DFT results

- ZrTiNbN₃ (#44), under biaxial strain of +1.6% in the (001) plane, other dimensions fixed: RPBE computed bandgap energy 0.00 eV
- PtNiSi₂ (#31), biaxially strained by -3.6% in the (010) plane: DFT-PBE computed bandgap energy 0.00 eV
- MgGeN₂ (#160), biaxially strained by +2% in the (0001) plane: DFT-HSE06 computed bandgap energy 1.00 eV [expt.: MgGeN2 (Pna21): band gap = 4.28 eV (film, optical transmittance)]
- BeCd₂HgTe₄ (#6): PBE0@PBE computed bandgap energy 1.97 eV
- ordered AlAs₀.₂₅P₀.₇₅ (#215), biaxially strained by +0.75% in the (111) plane: GW (G0W0@PBE) computed bandgap energy 1.87 eV
- Y2GaAl3N6 (P3m1), on the lattice of Sc2GaAl3N6: HSE03 computed bandgap energy 1.05 eV
- TlBi (#166): DFT-r2SCAN computed bandgap energy 0.00 eV
- AuAlAsCl (R3m): SCAN computed bandgap energy 1.20 eV
- Ge₂Y₂Te₅ (#164), uniaxially strained by -1.5% along [1-100], zero transverse strain: DFT (LDA) computed bandgap energy 0.85 eV
- Na4AsBr (I4/mmm): SCAN (remark: doubtful: the gap is so narrow that the bands may be crossed or inverted) computed bandgap energy 0.12 eV
- ordered In₀.₇₅Ga₀.₂₅Se (#121), using the In₃GaS₄ cell parameters: DFT-r2SCAN computed bandgap energy 0.00 eV
- GeSnBr₂I₂ (#160), +2.4% strain applied along the [1-100] axis: rev-vdW-DF2 computed bandgap energy 1.70 eV
- SnZnO₂ (#99), pressure: 3 GPa: r2SCAN+rVV10 computed bandgap energy 1.20 eV
- SnZnTe₂, 2D sheet, isotropic in-plane strain of -1.5%: HSE06@PBE computed bandgap energy 1.53 eV
- In₆PAs₅ (#6), applied [001]–[100] shear of +4.5%: DFT-HSE06 computed bandgap energy 0.42 eV
- BaSrHfZrO6 (F-43m): HSE06@PBE computed bandgap energy 5.29 eV